DFT results

LDA gives Ge3Si (space group P-6m2) (+3% uniaxial strain along [0001]) an E(ε) − E(0) of 9.254 meV atom⁻¹ and a uniaxial stress (+ tensile, − compressive) of 4.447 GPa.

LAK gives ScB2N3 (space group Fmm2) (at the lattice parameters of AlB2N3) (remark: doubtful) a m_h* (harmonic average over directions) of 1.707 m₀.

In experiments on GeO2 (rutile, P42/mnm), the band gap is 4.68 eV (10 K, optical absorption). PW91 gives cristobalite-type GeO2 (space group P4_12_12) a computed lowest direct band-gap energy E_dir of 3.144 eV.

PBEsol predicts that ThCr2Si2-type Pd2BaAs2 (at the lattice parameters of BaNi2As2) has a D(E_F) of 0.862 states/eV per atom.

LDA predicts that the barium zirconium hafnium oxide Ba2ZrHfO6 (space group P4/mmm) has a computed lowest direct band-gap energy E_dir of 3.391 eV.

PBEsol predicts that the hafnium zirconium oxide HfZrO4 (space group Cmmm) has a formation energy per atom of -3.56 eV atom⁻¹.

r2SCAN gives LiFeSb (space group P4/nmm) a DOS within ~0.2 eV of E_F of 0.468 states/eV per atom, a spin polarization P close to the Fermi level of -31.15 % and a max. atomic spin moment m_s of 2.896 Bohr magnetons.

r2SCAN gives ScLaB2O6 (space group R-3) (+0.75% uniaxial strain parallel to [11-20]) (remark: doubtful) a m_h* (harmonic average over directions) of 1.902 m₀.